Calculated properties

Q: What does DFT (PBEsol) give for CeAgCuGe<sub>2</sub> (space group I-4m2) (-1% biaxial strain in the (001) plane) (remark: doubtful)?
A: The density of states within about 0.2 eV of the Fermi level is 1.351 states/eV per atom and the spin polarisation near the Fermi level is 76.81 %.

Q: What does DFT (PBEsol) give for NaAsSeTe (space group P3m1) (remark: doubtful)?
A: The mean electron mass is 0.27 electron masses.

Q: What does DFT (LDA) give for Y<sub>2</sub>BiO<sub>2</sub> (space group I4/mmm) (+1.5% biaxial strain in the (001) plane, other dimensions held)?
A: The lowest optical phonon at the zone centre (negative if imaginary) is 57.33 cm⁻¹.

Task: estimate the PET-OMat-S (machine-learned potential) result for HfVN2 (space group Imm2).
Answer: lowest optical phonon at the zone centre (negative if imaginary) 228.2 cm⁻¹

Task: estimate the DFT (PBEsol) result for NiTi (space group R-3m).
Answer: density of states within about 0.2 eV of the Fermi level 1.215 states/eV per atom and mean Fermi velocity 2.516 10⁵ m/s

Q: What does PET-MAD-S 1.6+D3(BJ) (machine-learned potential) give for In<sub>2</sub>GeSiO<sub>7</sub> (space group Cm) (-2.25% biaxial strain in the (001) plane)?
A: The energy relative to the unstrained cell is 6.352 meV/atom and the mean in-plane stress, positive in tension is -3.576 GPa.

Q: What does vdW-DF-C09 give for InF<sub>3</sub> (indium(III) fluoride) (space group R-3c) (started as R32)?
A: The energy relative to the R-3c structure is 0.00 meV/atom.

In experiments on unstrained TiCu (P4/nmm), the volume is 14.22 Å³/atom (diffraction).
Task: estimate the EAM (force field) result for B11 TiCu (-0.5% biaxial strain in the (100) plane).
Answer: volume 14.8 Å³ per atom